Debye temperature: calculated and measured

A15 Nb3Si (Pm-3n). Calculations give 420.3 K with PW91, 414 K with DFT-r2SCAN and 447.4 K with DFT-PBEsol. Measurements give 310 K (A15).

Sm3Ga5O12 (Ia-3d). Calculations give 516 K with DFT-r2SCAN. Measurements give 512 K (garnet, from elastic constants) and 510.5 K (garnet, cubic, 293 K, from elastic constants, Hill average of single-crystal constants, ultrasonic pulse).

SrDy2Al2O7 (I4/mmm). Calculations give 605 K with DFT-r2SCAN. Experiment gives 585 K (polycrystal, 96.2% dense, from elastic constants, ultrasonic sound velocities).

ScRuSi (Pnma). Calculations give 410 K with DFT-r2SCAN. Measurements give 388 K (orthorhombic Co2P-type (TiNiSi-type), calorimetric, low-temperature specific heat).

filled skutterudite LaOs4P12 (Im-3). Calculations give 514 K with DFT-r2SCAN. Measurements give 482 K (polycrystal, calorimetric, relaxation calorimetry).

LaF3 (P-3c1). Calculations give 381 K with DFT-r2SCAN. Experiment gives 392 K (hexagonal).

FeB-type MnB (Pnma). Calculations give 884 K with DFT-r2SCAN. Measurements give 356 K (calorimetric, low-temperature specific heat).

AlB2-type ZrB2 (P6/mmm). Calculations give 928.7 K with DFT-PBE, 946.1 K with DFT-PBEsol and 940.5 K with DFT-r2SCAN. Measurements give 585 K and 910 K.

LaIn3 (Pm-3m). Calculations give 236 K with PBE0, 231.2 K with DFT-PBEsol and 213.9 K with DFT-PBE. Measurements give 170 K (AuCu3 type, calorimetric, fit to heat capacity over 7-300 K), 168.5 K (calorimetric, from lattice specific heat above 20 K) and 194 K (calorimetric, specific heat at 1.5-4.2 K).

CaFe2As2 (I4/mmm). Calculations give 263 K with DFT-r2SCAN. Experiment gives 267 K (single crystal, calorimetric, relaxation calorimetry).

delafossite CoPdO2 (R-3m). Calculations give 503.4 K with PET-OMAD-S (machine-learned potential), 513 K with DFT-PBEsol and 528.2 K with DFT-r2SCAN. Measurements give 310 K (along c, from out-of-plane resistivity) and 340 K (in the basal plane, from in-plane resistivity).

cubic Laves phase MgCu2. Calculations give 395.1 K with DFT-PBEsol, 325 K with DFT-r2SCAN and 374.4 K with PET-OMAD-S (machine-learned potential). In the lab it is 332 K (C15) and 336 K (C15, from elastic constants).

Hf2InC MAX phase. Calculations give 376 K with DFT-r2SCAN, 392 K with PBE0 and 378 K with DFT (LDA). In the lab it is 330 K (211 MAX phase, calorimetric).

body-centered cubic Na. Calculations give 152 K with DFT-PBE, 169 K with DFT-r2SCAN and 160 K with DFT (LDA). Experiment gives 158 K (low temperature limit) and 157 K (single crystal, crystalline state).

Y2BiO2 (I4/mmm). Calculations give 279 K with DFT-r2SCAN, 284.7 K with DFT-PBEsol and 271.7 K with DFT-HSE06. Experiment gives 256 K (polycrystal, calorimetric, nominal x = 1.6 sample, low-temperature fit, specific heat).

rock-salt TiC (Fm-3m). Calculations give 960.1 K with DFT (LDA), 943.3 K with DFT-PBEsol and 873.9 K with SevenNet-0 (machine-learned potential). Measurements give 860 K (calorimetric).